Computed values

At the PBEsol level, Co5NiGe3Si3 (Imm2) shows a heat of formation of -0.28 eV atom⁻¹. According to PET-MAD-S 1.6 (machine-learned potential), Ba3HfSn2O9 (P4/mmm) (uniaxial [110] strain of -1%) has a volume of 14.2 Å3/atom. According to PET-OMat-S (machine-learned potential), an isolated sheet of PbO (in-plane strain: +0.75%, biaxial) has an E_strain of 0.803 meV/atom and a mean in-plane stress (σxx + σyy)/2 (negative in compression) of 0.407 N/m. At the PBE level, Hf2TiC3 (I4/mmm) (remark: without LO-TO splitting) shows a top zone-centre optical mode of 690 1/cm. At the PBEsol level, CdHg2Te3 (C2) shows a heat of formation of -0.18 eV atom⁻¹. According to RPBE, CuRu2P2I2 (F-43m) (-0.5% uniaxial strain along [111]) has a density of states within about 0.4 eV of the Fermi energy of 0.434 states/eV per atom. According to r2SCAN, L12 FePt3 (Pm-3m) (remark: not the ground state) has a net spin moment of 1.16 μ_B/atom. When Fe0.25Pt0.75 (alloy, Fm-3m) is measured, the saturation moment per atom is 0.94 μB (4.2 K, magnetization). According to HSE03, In2GaAlO6 (R3) ((10-10) biaxial strain, ε = +3%) has a calculated direct band gap of 3.329 eV.